YNbO4 [P-4m2] (at 20 GPa) was studied in GGA-PBEsol, where its computed smallest direct gap equals 2.137 eV. In experiments on YNbO4 (monoclinic fergusonite, C2/c) at ambient pressure, the band gap is 4.55 eV (powder, UV-vis diffuse reflectance).

Within rev-vdW-DF2, GePbCSn [P3m1] is found to have a volume of 23 Å³/atom.

CdY2Se4 [P-6m2] was studied in GGA-PBEsol, where its computed band gap equals 1.1 eV.

bct elemental tin [I4/mmm] (initial space group: Immm) was studied in LDA, where its bulk modulus equals 56 GPa. Experimentally, it has a bulk modulus of 56.65 GPa (body-centered tetragonal, high-pressure phase, extrapolated to zero pressure, diamond anvil XRD).

Within SevenNet-l3i5+D3(BJ) (machine-learned potential), strontium aluminum tantalate [P4/mmm] is found to have a volume of 12 Å³/atom.

Within PBE+U, CoBe3RbF9 [P-6c2] is found to have a volume of 14 Å³/atom.

cubic ruthenium diselenide was studied in PBE+D3(BJ), where its bulk modulus equals 154 GPa.

RuTaO4 [P2_1/c] was studied in GGA-PBEsol, where its lattice constant a equals 4.927 Å, its lattice constant b equals 4.935 Å, its lattice constant c equals 4.962 Å, its density equals 9.525 g/cm³, its mean distance to the nearest neighbour equals 2.012 Å and its β of the conventional cell equals 90.82 °.

InB3Al2N6 [Cm] was studied in LDA (remark: doubtful: it includes the strain energy of another functional's geometry), where its formation energy equals -1.0 eV/atom.

Within r²SCAN, Zr2ThO6 [C2/m] is found to have a formation energy of -3.8 eV/atom.

hexagonal molybdenum monophosphide ((0001) in-plane biaxial strain of -2.4%) was studied in GGA-PBEsol, where its volume equals 14 Å³/atom. Experimentally, unstrained MoP (P-6m2) has a volume of 14.35 Å³/atom (diffraction).

Within PET-MAD-S 1.6+D3(BJ) (machine-learned potential), fluorite magnesium difluoride [Fm-3m] is found to have a volume of 10 Å³/atom. Experimentally, MgF2 (P42/mnm) has a volume of 10.73 Å³/atom (diffraction).